Simulation summary

| Compound | Symmetry | Method | Volume [Å³/atom] | measured |
|---|---|---|---|---|
| MnNi4Cu | P21/m | r2SCAN | 11.1 | - |
| monoclinic ScTa5C5 | C2/m, monoclinic | r2SCAN | 12.1 | - |
| tetragonal C12H28BrN | I-4, tetragonal | r²SCAN+rVV10 | 8.2 | volume 8.61 Å³/atom (150 K, diffraction) |
| NaTl | Fd-3m | r2SCAN | 26.2 | volume 25.97 Å³/atom (diffraction) |
| SrCa2Ag4 | Immm | r2SCAN | 26.8 | - |
| monoclinic C5H10N2O2 | P21/c, monoclinic | r²SCAN+rVV10 | 8.5 | volume 9.00 Å³/atom (296 K, diffraction) |
| monoclinic CuCd3Cl8 | C2/m, monoclinic | r²SCAN+U+rVV10 | 23.7 | - |
| monoclinic ZrNi6Zn5 | P2/m, monoclinic | r2SCAN | 12.4 | - |
| triclinic C26H16N8O4 | P-1, triclinic | r²SCAN+rVV10 | 9.2 | - |
| orthorhombic Ca6Mg5Ag | Cmmm, orthorhombic | r2SCAN | 30.2 | - |
| triclinic In5Ga2 | P-1, triclinic | r2SCAN | 25.1 | - |
| orthorhombic AuGa4Se7 | Pmn21, orthorhombic | r²SCAN+rVV10 | 27.3 | - |
| tetragonal CuMgSi4O10 | P4/ncc, tetragonal | r2SCAN | 11.8 | - |
| orthorhombic Cr2B | - | r2SCAN | 9.4 | Cr2B (I4/mcm): volume 9.67 Å³/atom (diffraction) |
| LiGaCl4 | I-4 | r²SCAN+rVV10 | 24.9 | - |
| cubic CoIn4 | Im-3m, cubic | r2SCAN | 22.9 | - |
| C14H19BO4 | P21 | r²SCAN+rVV10 | 8.8 | - |
| KPb2MoF8 | P2/m | r²SCAN+U | 16.3 | - |
| YIrCuGe2 | I-4m2 | r2SCAN | 17.3 | - |
| trigonal TmY2N3 | P-3m1, trigonal | r2SCAN | 14.3 | - |
| Rb3CaGe2Cl9 | P-3m1 | r²SCAN+rVV10 | 29.0 | - |
| cristobalite-He II (HeSiO2) | - | r2SCAN | 12.4 | - |
| Sr2Au7Ge | P-4m2 | r2SCAN | 22.4 | - |
| rhombohedral Sb2(SO4)3 | R-3, rhombohedral | r2SCAN | 15.8 | Sb2(SO4)3 (P21/c): volume 12.96 Å³/atom (diffraction) |